Computed values

- Rb3AgCl4 (Pm-3m): PET-OMAD-S (machine-learned potential) formation energy per atom -1.47 eV/atom
- antifluorite Li2Se (Fm-3m): DFT-PBE volume 18.2 Å^3/atom; vs lab value: volume = 18.05 Å³/atom (diffraction)
- rock-salt SrS (Fm-3m): HSE06@PBE calculated band-gap energy 3.48 eV; vs lab value: band gap = 4.32 eV (an indirect gap, at an unstated temperature)
- rock-salt CaTe (Fm-3m): revPBE+D3(BJ) volume 30.5 Å^3/atom; vs lab value: volume = 31.93 Å³/atom (diffraction)
- Ca2TeSe (P4/mmm): DFT (LDA) GH 31.40 GPa, Hill-averaged Young's modulus 77.73 GPa, maximum zone-centre phonon frequency ω_max of the modelled cell 224.6 cm⁻¹, energy of mixing ΔE_mix (reference states: CaSe and CaTe, both in space group Fm-3m) 47.56 meV per atom, ν (Hill average) 0.238, polycrystalline P-wave velocity 4.583 km s⁻¹
- hexagonal HfB2, at 2.5 GPa: DFT-PBEsol (remark: without LO-TO splitting) top zone-centre optical mode 830 cm⁻¹
- TaSi2C3 (P3m1): DFT-r2SCAN out-of-plane (c-axis) ρλ product 16.36 10⁻¹⁶ Ω m²
- rock-salt YSe (Fm-3m): DFT (LDA) density of states within about 0.4 eV of the Fermi energy 0.448 states/eV per atom
- LT-TiPtGe, at 12 GPa: DFT-PBEsol compression modulus 222 GPa
- EuGe2-type CaSi2: WC product of resistivity and electron mean free path in the ab plane 27.16 10⁻¹⁶ Ω m², out-of-plane (c-axis) ρλ product 49.39 10⁻¹⁶ Ω m²
- hexagonal TaB2: DFT-PBEsol volume 9.0 Å^3/atom; vs lab value: volume = 8.98 Å³/atom (diffraction)
- ceria (CeO2), uniaxial strain ∥ [111]: -1%: optB88-vdW calculated band-gap energy 1.41 eV; vs lab value: unstrained CeO2 (fluorite, Fm-3m): band gap = 3.2 eV (single crystal, UV-visible absorption)